Task: estimate the DFT (PBE) result for triclinic silver chloride AgCl9 (P1).
Answer: volume 33.6 Å³/atom

Q: What does r2SCAN meta-GGA give for monoclinic AgAsS2 (Cc)?
A: The volume is 21.3 Å³/atom.
When AgAsS2 (R-3) is measured, the volume is 21.44 Å³/atom (diffraction).

Task: estimate the r2SCAN+U result for monoclinic calcium lanthanum nickel oxide CaLa2NiO6 (P21/c).
Answer: volume 12.8 Å³/atom

Task: estimate the r2SCAN+rVV10 result for rhombohedral MnGeTe3 (R-3).
Answer: volume 28.4 Å³/atom

Q: What does r2SCAN+D4 give for rhombohedral NSO3F3 (R3)?
A: The volume is 14.0 Å³/atom.

Task: estimate the r2SCAN+rVV10 result for monoclinic ReOCl2 (C2/m).
Answer: volume 18.6 Å³/atom

Q: What does DFT (PBE) give for tetragonal LaCuAl3 intermetallic (I4mm)?
A: The volume is 19.8 Å³/atom.

Q: What does r2SCAN+U give for tetragonal potassium sodium chromium oxide KNa2CrO4 (I-42m)?
A: The volume is 14.8 Å³/atom.

Task: estimate the r2SCAN+rVV10 result for orthorhombic barium iron fluoride BaFeF4 (Cmc21).
Answer: volume 14.8 Å³/atom
When BaFeF4 (Cmc21) is measured, the volume is 15.33 Å³/atom (diffraction).

Task: estimate the r2SCAN meta-GGA result for B2 nickel monosilicide (Pm-3m).
Answer: volume 11.0 Å³/atom
When NiSi (Pnma) is measured, the volume is 12.15 Å³/atom (diffraction).

Q: What does r2SCAN+rVV10 give for Cu2MnS2 (P-3m1)?
A: The volume is 15.1 Å³/atom.

Q: What does rev-vdW-DF2 give for monoclinic K2SnGeF6 (Pm)?
A: The volume is 19.3 Å³/atom.